Simulation summary

According to LDA, Al4InN5 (Immm) has an electron effective mass of 0.37 m_e. According to PBEsol, Ba3ZrTi2O9 (Cmm2) (+0.8% biaxial strain in the (100) plane) has a V/N of 13.5 Å3/atom. According to PBE, CdZnS2 (P-4m2) (-4.5% biaxial strain in the (001) plane) has a lowest ω<sub>opt</sub>(Γ) (< 0 if imaginary) of 62.88 cm-1, a direction-averaged optical dielectric constant of 6.208 and a direction-averaged n(0) of 2.492. At the PBE+D3(BJ) level, ordered Ti<sub>0.5</sub>Hf<sub>0.5</sub>S<sub>2</sub> (P3m1) shows a formation energy from the elements of -1.52 eV/atom. According to revTPSS, ordered Mo<sub>5</sub>Ge<sub>1.5</sub>Si<sub>1.5</sub> (Fmm2) (-2.4% uniaxial strain along [100]) has a D(E) averaged from about 0.4 eV below to about 0.4 eV above E<sub>F</sub> of 0.655 states/eV per atom. At the r²SCAN level, Cd<sub>4</sub>ZnHgTe<sub>6</sub> (cadmium zinc mercury telluride) (Pm) (+2.25% uniaxial strain along [010]) shows a theoretical minimum direct energy gap of 0.797 eV. According to r²SCAN, In2 O7 Si2 (C2/m) has a theoretical minimum direct energy gap of 3.569 eV. At the SevenNet-0 (machine-learned potential) level, Ta<sub>2</sub>O<sub>5</sub> (tantalum oxide) (Cmmm) shows a V/N of 14.1 Å3/atom. Experimentally, Ta2O5 (Pmmm) has a volume of 12.73 Å³/atom (diffraction).